Simulation summary

crystal & space group & case & theory & remark & result & expt. \\
\hline
hexagonal Mn$_2$Ge & P6$_3$/mmc, hexagonal & under biaxial strain of -1% in the (0001) plane & HSE & doubtful & energy relative to the unstrained cell 1.832 meV/atom; mean in-plane stress, positive in tension -1.600 GPa & - \\
double perovskite Sr2AlTaO6 & Fm-3m & -2.4% uniaxial strain along [001] & GGA-PBEsol & - & calculated band gap 3.5 eV & - \\
TiTa4Mo & C2/m & -0.75% uniaxial strain along [100] & GAM & - & calculated band gap 0.0 eV & - \\
orthorhombic Sc$_3$GeSe$_2$ & Immm, orthorhombic & uniaxial strain ∥ [100]: +3% & r²SCAN & - & density of states within about 0.2 eV of the Fermi level 0.341 states/eV per atom; energy relative to the unstrained cell 7.050 meV/atom; uniaxial stress, positive in tension 3.579 GPa & - \\
GaB4As4Sb & Imm2 & - & optB88-vdW & doubtful: it includes the strain energy of another functional's geometry & energy of formation 0.1 eV per atom & - \\
orthorhombic GaVO$_4$ & Cmcm, orthorhombic & - & r²SCAN & - & energy of formation -2.4 eV per atom & - \\
trigonal ScIn$_2$N$_3$ & P3m1, trigonal & - & HSE & - & calculated band gap 1.6 eV & - \\
tetragonal ordered Cd$_{0.25}$Hg$_{0.25}$Zn$_{0.5}$Se & P$\bar{4}$2m, tetragonal & at the lattice parameters of CdHgZn$_2$S$_4$ & PBEsol+D3(BJ) & - & calculated smallest direct gap 0.728 eV & - \\
orthorhombic NbW$_3$Si$_8$ & Pmmm, orthorhombic & - & GGA-PBEsol & - & volume 14 Å³ per atom & - \\
tetragonal LiZn$_2$GaS$_4$ & I$\bar{4}$2m, tetragonal & - & DFT-LDA & - & calculated band gap 2.5 eV & - \\
In5As4P & Imm2 & - & GGA-PBEsol & - & transverse speed of sound in a polycrystal 2.251 km/s; elastic Debye temperature 247.5 K & - \\
SrMg2InAl & I4mm & - & MS-B86bl & doubtful: it includes the strain energy of another functional's geometry & energy of formation -0.2 eV per atom & - \\
tetragonal Sc$_3$MgAg$_2$ & P4/mmm, tetragonal & - & MS0 & - & density of states within about 0.2 eV of the Fermi level 0.757 states/eV per atom & - \\
monoclinic Na$_2$YBiTe$_4$ & P2/m, monoclinic & - & GGA-PBEsol & - & shear modulus (Hill average) 17.84 GPa; Young's modulus (Hill average) 44.85 GPa; highest zone-centre vibration of the computed cell 171.2 cm⁻¹; Poisson's ratio (Hill average) 0.257; longitudinal speed of sound in a polycrystal 3.109 km/s; transverse speed of sound in a polycrystal 1.778 km/s & - \\
Li2Se & Fdd2 & - & PET-OMat-S (machine-learned potential) & - & lowest optical phonon at the zone centre (negative if imaginary) 47.97 cm⁻¹ & - \\
hexagonal Nb$_4$InC$_2$O & P$\bar{6}$m2, hexagonal & - & HSE & doubtful: it includes the strain energy of another functional's geometry & energy of formation -0.9 eV per atom & - \\
trigonal TiV$_2$RuN$_4$ & P$\bar{3}$m1, trigonal & - & SevenNet-0 (machine-learned potential) & - & volume 9 Å³ per atom & - \\
tetragonal Sn$_2$PbSi & I$\bar{4}$2d, tetragonal & uniaxial strain ∥ [110]: -2% & MACE-MPA-0 (machine-learned potential) & - & lowest optical phonon at the zone centre (negative if imaginary) 21.39 cm⁻¹ & - \\
monoclinic ordered MgSiP$_{0.5}$Sb$_{0.5}$As & C2, monoclinic & under biaxial strain of -3% in the (001) plane & GGA-PBEsol & doubtful & mean electronic relative permittivity 11.13; long-wavelength refractive index (mean over directions) 3.337 & - \\
RuGaGe & F-43m & - & r²SCAN & - & density of states within about 0.2 eV of the Fermi level 0.537 states/eV per atom; mean Fermi velocity 7.295 10⁵ m/s; Drude plasma energy (mean over directions) 7.068 eV; resistivity times mean free path, ρλ (mean over directions) 7.959 10⁻¹⁶ Ω m² & - \\
YInSb2S8 & C2/m & - & r2SCANh & - & calculated band gap 1.1 eV & - \\
Li2ClI & I-42d & - & r2SCAN+D3(BJ) & doubtful: it includes the strain energy of another functional's geometry & energy of formation -1.8 eV per atom & - \\
Hf3TiRh4Bi4 & P-43m & - & EV93 & - & calculated smallest direct gap 0.771 eV & - \\
monoclinic Na$_6$AsPS$_8$ & Pm, monoclinic & - & GGA-PBEsol & - & bulk modulus 23 GPa & - \\
cubic NbAgCo$_4$ & F$\bar{4}$3m, cubic & - & DFT-LDA & - & density of states within about 0.2 eV of the Fermi level 1.502 states/eV per atom; spin polarisation near the Fermi level -50.93 %; largest spin moment on one atom 0.642 μB & - \\
orthorhombic InB$_4$N$_5$ & Imm2, orthorhombic & - & r²SCAN & - & mean electron mass 0.51 electron masses & - \\
orthorhombic Sc$_3$TaN$_4$ & Cmmm, orthorhombic & - & GGA-PBEsol & - & lattice constant a 6.280 Å; lattice constant b 8.829 Å; lattice constant c 3.117 Å; density 7.144 g/cm³; mean distance to the nearest neighbour 2.186 Å & - \\
monoclinic MgPb$_2$I$_6$ & C2/m, monoclinic & uniaxial strain ∥ [010]: +1.5% & r2SCAN+D3(BJ) & without LO-TO splitting & top optical phonon 211 cm⁻¹ & - \\
rhombohedral WSSe & R3m, rhombohedral & - & HSE06+D3(BJ) & - & calculated band gap 1.5 eV & WSSe (R3m): optical gap 1.77 eV (film, 1 layer, 295 K, micro-photoluminescence peak) \\
hexagonal Ti$_5$In & P$\bar{6}$2m, hexagonal & under biaxial strain of -1% in the (0001) plane & MGGAC & - & density of states within about 0.2 eV of the Fermi level 0.714 states/eV per atom & - \\
monoclinic Ti$_4$PAsBiSb & P2/m, monoclinic & under biaxial strain of -1.5% in the (001) plane & GGA-PBEsol & - & lowest optical phonon at the zone centre (negative if imaginary) 62.50 cm⁻¹ & - \\
rhombohedral BaHfBi$_2$ & R$\bar{3}$m, rhombohedral & under biaxial strain of +1% in the (0001) plane & HSE & - & volume 34 Å³ per atom & - \\